First-principles data

TaNbO5 (P21/m), -2.4% uniaxial strain along [010]; PBE0@PBE; calculated E_gap: 4.62 eV
GaSc3O6 (R3), +1% biaxial strain in the (0001) plane; r2SCAN; out-of-plane strain normal to (0001): -0.893 %
YLuAl2O6 (P-3m1), +1.6% biaxial strain in the (10-10) plane, other dimensions held; PBE; CBM effective mass: 0.37 mₑ
KBaMnO₃ (Cmce, #64); PBE+U; cell parameter a: 5.951 Å; b-axis lattice constant: 11.52 Å; lattice parameter c: 13.02 Å
GaS, 2D slab, uniaxially strained in-plane by +0.5%, normal to a shortest lattice vector; RPBE; calculated min. direct gap: 2.382 eV
CaAgP (P6̄2m, #189), uniaxial [0001] strain of +0.5%; PBE; cell parameter a: 7.058 Å; lattice parameter c: 4.223 Å; mass per unit volume: 4.893 g/cc; average nearest-neighbor distance: 2.766 Å; shortest bond length from P to its first coordination sphere: 2.685 Å; distance from phosphorus to the furthest atom in its first coordination sphere: 3.000 Å; vs expt.: unstrained CaAgP (P-62m): a = 7.045, c = 4.174 Å (diffraction)
CdZnO2 (Cmmm); MACE-MPA-0 (machine-learned potential); cell volume per atom: 15.3 Å³ per atom
rock-salt SrS (Fm-3m), +1.2% biaxial strain in the (110) plane; PET-MAD-S 1.6 (machine-learned potential); strain energy: 2.530 meV/atom; average in-plane stress (tensile positive): 1.223 GPa
TlGaBi2 (P-4m2), on the lattice of InGaBi2; LDA; ⟨v_F⟩: 6.457 10⁵ m/s
CuBi2S4, sheet, on the lattice of MnBi2S4; WC; vacuum work function: 5.75 eV
Mg₂Cd₃Zn₃O₈ (P3m1, #156), uniaxial [0001] strain of -1.2%; PBEsol (remark: doubtful: the gap is so narrow that the bands may be inverted); directional harmonic mean hole mass ⟨1/m_h*⟩⁻¹: 0.606 mₑ
wurtzite AlSb (P6₃mc, #186), strained +1.5% in shear between [11̄00] and [0001]; PBEsol (remark: doubtful); mean clamped-ion dielectric constant: 11.74; vs expt.: unstrained AlSb (F-43m): electronic permittivity 10.24